rVV10 run on AlOCl (Pmmn) finished: ΔEf = -2.54 eV per atom; vs experimental value: formation enthalpy = -794.8 kJ/mol (powder, 298 K, solution calorimetry)
BEEF-vdW run on Mn₃Ta₂O₈ (I4₁/a, no. 88) finished: unit-cell edge length a = 11.464 Å, cell parameter along the c axis = 9.881 Å; vs experimental value: a = 11.273 Å (tetragonal anion-deficient fluorite-related, 300 K, powder neutron diffraction)
r²SCAN+D3 run on Cs₂CO₃ (cesium carbonate) (P2₁/c, no. 14) finished: unit-cell edge length a = 6.074 Å, b-axis lattice constant = 10.092 Å, cell parameter along the c axis = 8.178 Å, beta = 97.52 degrees
PBE+D3 run on Na₂Zn₃(SeO₃)₄ (C2/c, no. 15) finished: mean atomic volume = 14.3 Å^3/atom; vs experimental value: volume = 14.16 Å³/atom (293 K, diffraction)
PBE0 run on rutile FeF2 (P42/mnm) finished: shear modulus (isotropic average) = 35.1 GPa, orientation-averaged Young's modulus = 94.7 GPa, ν_iso = 0.349, elastic stiffness constant C11 = 123 GPa, elastic stiffness constant C12 = 92.8 GPa, elastic stiffness constant C13 = 86.6 GPa; vs experimental value: C11 = 121.1 GPa (298 K), C12 = 98.7 GPa (at 1.5 K), C13 = 88.81 GPa (298 K)
MS2 run on CrP₄ (chromium tetraphosphide) (C2/c, no. 15) (remark: in its own antiferromagnetic order) finished: net magnetization = 0.00 Bohr magnetons per atom
r²SCAN+D4 run on NaCeP2Se6 (P21/c) finished: unit-cell edge length a = 12.155 Å, b-axis lattice constant = 7.699 Å, cell parameter along the c axis = 11.710 Å, beta = 111.87 degrees
HSE06 hybrid DFT run on tetragonal uranium disilicide finished: mean atomic volume = 18.9 Å^3/atom; vs experimental value: volume = 18.14 Å³/atom (diffraction)
HSE06+D3 run on anatase titanium dioxide (I4₁/amd, no. 141) (remark: the highest of several in any direction) finished: LO phonon frequency at Γ = 908 1/cm
vdW-DF2 run on perovskite neodymium scandate finished: shear modulus (isotropic average) = 78.9 GPa, orientation-averaged Young's modulus = 201 GPa, ν_iso = 0.276, elastic stiffness constant C11 = 255 GPa, elastic stiffness constant C12 = 100 GPa, elastic stiffness constant C13 = 107 GPa
HSE06 hybrid DFT run on orthorhombic perovskite terbium orthoferrite (remark: of the electrons alone, at long wavelengths) finished: refraction index = 2.24, birefringence Δn = 0.0476
vdW-DF3-opt2 run on Ba₂GaSe₄ (P2₁/c, no. 14) finished: mean atomic volume = 30.1 Å^3/atom
rVV10 run on chalcopyrite CdGeAs2 (I-42d) finished: mean atomic volume = 26.8 Å^3/atom
r²SCAN+D4 run on IrSb3 (Im-3) finished: mean atomic volume = 25.1 Å^3/atom; vs experimental value: volume = 24.73 Å³/atom (diffraction)
HSE06+D3 run on IrAs3 (Im-3) finished: K0 = 166 GPa; vs experimental value: bulk modulus = 150 GPa (skutterudite)
DFT (PBEsol) run on YGa (Cmcm, no. 63) finished: unit-cell edge length a = 4.281 Å, b-axis lattice constant = 10.786 Å, cell parameter along the c axis = 4.016 Å; vs experimental value: a = 4.302, b = 10.86, c = 4.073 Å (diffraction, on the paper's own axes)
DFT-LDA run on Co₂VGa (Fm-3m, no. 225) finished: spin magnetic moment of Co = 0.84 μ_B, spin magnetic moment of V = 0.26 μ_B
r²SCAN+D4 run on MoSi2-type Hf₂Cu finished: ΔEf = -0.13 eV per atom
vdW-DF3-opt2 run on LuCo₃B₂ (P6/mmm, no. 191) finished: unit-cell edge length a = 4.908 Å, cell parameter along the c axis = 3.007 Å; vs experimental value: a = 4.959, c = 3.035 Å (diffraction)
vdW-DF-cx run on alpha-bismuth oxide (P2₁/c, no. 14) finished: longitudinal sound speed = 3.45 km s⁻¹, S-wave velocity VS = 1.85 km s⁻¹, Debye temperature (ΘD) = 240 K; vs experimental value: Debye temperature = 316 K (α)
BEEF-vdW run on rutile cobalt(II) fluoride finished: K0 = 93 GPa; vs experimental value: bulk modulus = 108.7 GPa
r²SCAN0 run on nickel orthoborate kotoite finished: unit-cell edge length a = 4.442 Å, b-axis lattice constant = 5.374 Å, cell parameter along the c axis = 8.263 Å; vs experimental value: a = 4.459, b = 5.396, c = 8.297 Å (diffraction, on the paper's own axes)
RPBE run on L10 PtHg finished: mean atomic volume = 18.6 Å^3/atom; vs experimental value: volume = 16.88 Å³/atom (diffraction)
r²SCAN+rVV10 run on Co3O4 (Fd-3m) finished: spin magnetic moment of Co = 2.33 μ_B; vs experimental value: ordered moment = 3.26 μB (spinel, for Co, 4.2 K, Co2+ on tetrahedral A sites)